Simulation summary

## Ti₂AlAg in P4/mmm, tetragonal
N12 results
volume: 16 Å^3/atom

## Ta₂CrMn₂Fe in C2/m, monoclinic
DFT-PBEsol results
bulk modulus B: 251 GPa

## Ti₂Mo₂GeSi in P4mm, tetragonal
DFT-PBEsol results
volume: 15 Å^3/atom

## Sn₂Ge₇Si₃ in P3m1, trigonal, +3% [11̄00]/[112̄0] shear strain
r2SCAN+SOC results
ΔE vs. the undeformed cell: 3.292 meV atom⁻¹
σ_shear: 1.483 GPa

## BaZrF6 in Cmme, +1.5% biaxial strain in the (001) plane
DFT-HSE06 results
theoretical minimum direct energy gap: 8.774 eV
ΔE vs. the undeformed cell: 2.484 meV atom⁻¹
half-trace of the in-plane stress tensor (compression negative): 1.760 GPa

## TaZrMn₄ in F4̄3m, cubic
DFT-HSE06 results
remark: doubtful
formation energy from the elements: 0.2 eV per atom

## SbNTe in P2₁/c, monoclinic, (001) plane strained biaxially by +1%
PET-OMat-S+D3(BJ) (machine-learned potential) results
remark: doubtful: it relaxed to a cell whose proportions differ from the given one's by over 8%
volume: 34 Å^3/atom

## V₂SiMoC₄ in P3m1, trigonal, -1.5% (0001) biaxial strain, out-of-plane dimension fixed
DFT-PBEsol results
frequency of the lowest Γ-point optical mode (negative values denote imaginary frequencies): 67.38 cm^-1

## KSrIrH₆ in F4̄3m, cubic
DFT-PBEsol results
total (electronic + ionic) dielectric constant: 8

## zircon-type gadolinium vanadate
SOGGA results
net magnetic moment μ: 1.2 μB/atom

## Gd2N in R-3m
DFT-HSE06 results
net magnetic moment μ: 5.1 μB/atom

## In₃AsSb₂ in P3m1, trigonal
DFT-r2SCAN results
mass per unit volume: 5.567 g/cc
mean distance to the closest neighbouring atom: 2.740 Å
unit-cell parameter a: 4.534 Å
cell length c: 11.11 Å
average of the 4 shortest interatomic distances from the As site: 2.711 Å

## iron monoaluminide in Imma, orthorhombic, 4 GPa
DFT-r2SCAN results
remark: doubtful: the cells may differ in a second way, such as a distortion that only some of them made, so their differences needn't come from the stated change
unit-cell parameter a: 2.882 Å
cell parameter along the b axis: 4.131 Å
cell length c: 8.376 Å
mass per unit volume: 5.516 g/cc
mean distance to the closest neighbouring atom: 2.444 Å
shortest Fe–X distance (X in the first shell): 2.360 Å
experiment: FeAl (Pm-3m) at ambient pressure: density = 5.56 g/cm³

## Ba₂LaRuO₆ in R3̄, rhombohedral, +1% strain applied along the [112̄0] axis
DFT-PBEsol results
remark: not the ground state
net magnetic moment μ: 0.3 μB/atom

## MoCu₂Au₂ in P3̄m1, trigonal
DFT-HSE06 results
remark: without LO-TO splitting
highest optical phonon frequency at Γ: 228 cm^-1

## TiNbC2 in R-3m
DFT-r2SCAN results
density of electronic states g(E) within roughly 0.2 eV on either side of the Fermi level: 0.303 states/eV per atom
average Fermi velocity: 6.501 10⁵ m/s
Drude ħω_p (rms average over x, y and z): 5.926 eV
intraband plasma frequency ωp (E ∥ ab): 5.888 eV
unscreened plasma frequency along c: 6.000 eV
directionally averaged resistivity–mean free path product: 9.781 10⁻¹⁶ Ω m²

## chalcopyrite CuBS₂
DFT (LDA) results
volume: 13 Å^3/atom

## ZnSnSeO₆ in P312, trigonal
SevenNet-l3i5 (machine-learned potential) results
bulk modulus B: 122 GPa

## Zr₆PtSb₂ in P6̄2m, hexagonal, (112̄0) plane strained biaxially by +3.6%
DFT-r2SCAN results
unit-cell parameter a: 8.006 Å
cell length c: 3.849 Å
mass per unit volume: 7.929 g/cc
mean distance to the closest neighbouring atom: 2.889 Å
shortest Sb–X distance (X in the first shell): 2.969 Å
distance from Sb to its farthest first-shell neighbor: 3.128 Å

## AlBAs₂ in P4̄m2, tetragonal, -1.6% strain applied along the [001] axis
DFT (LDA) results
ΔE vs. the undeformed cell: 2.284 meV atom⁻¹
uniaxial stress σ (positive in tension): -2.483 GPa

## InGa4AlNSb5 in Cm
LAK results
density of electronic states g(E) within roughly 0.4 eV on either side of the Fermi level: 0.115 states/eV per atom

## strontium plumbate in C2/m, monoclinic
SevenNet-l3i5+D3(BJ) (machine-learned potential) results
volume: 17 Å^3/atom
experiment: SrPbO3 (Pnma): volume = 14.54 Å³/atom (diffraction)

## Ru₂PtAl₃ in Cmmm, orthorhombic, 3 GPa
PET-OMAD-S (machine-learned potential) results
remark: without LO-TO splitting
highest optical phonon frequency at Γ: 358 cm^-1

## Sc₃RhNi₂ in P4/mmm, tetragonal
DFT-r2SCAN results
electron-phonon resistivity at 300 K: 9 μΩ cm

## CdS in P63mc
DFT-PBEsol results
frequency of the lowest Γ-point optical mode (negative values denote imaginary frequencies): 10.76 cm^-1

## Cs₂LiIrCl₆ in P3̄m1, trigonal
GW (G0W0@HSE06) results
theoretical band gap Eg: 5.0 eV

## CuIn in P6₃/mmc, hexagonal, -1.5% strain applied along the [11̄00] axis
DFT-PBEsol results
density of electronic states g(E) within roughly 0.2 eV on either side of the Fermi level: 0.439 states/eV per atom
average Fermi velocity: 10.07 10⁵ m/s
ΔE vs. the undeformed cell: 0.738 meV atom⁻¹
uniaxial stress σ (positive in tension): -0.706 GPa

## TiRu4Pt in F-43m
SevenNet-l3i5 (machine-learned potential) results
longitudinal sound velocity vl (polycrystalline): 5.088 km/s
polycrystalline transverse sound velocity: 1.704 km/s
θD from elastic constants: 232.4 K

## W₂O₂IBr₃ in P1, triclinic
HISS results
theoretical band gap Eg: 0.0 eV

## Heusler ScPd2In in Fm-3m
optB88-vdW results
frequency of the lowest Γ-point optical mode (negative values denote imaginary frequencies): 96.01 cm^-1

## Mg₂ZnAs₂ in P3m1, trigonal
N12-SX results
theoretical band gap Eg: 1.1 eV

## K4IClBr2 in I-4, +2.25% biaxial strain in the (001) plane
DFT-PBEsol results
total (electronic + ionic) dielectric constant: 4